| formula | symmetry | method | volume [Å³ per atom] | measured |
|---|---|---|---|---|
| CuSe | P4/nmm | rev-vdW-DF2 | 18.9 | CuSe (P63/mmc): volume 19.31 Å³/atom (diffraction) |
| orthorhombic caesium lead chloride | Amm2 | PET-MAD-S 1.6 (machine-learned potential) | 35.6 | CsPbCl3 (Pm-3m): volume 35.22 Å³/atom (diffraction) |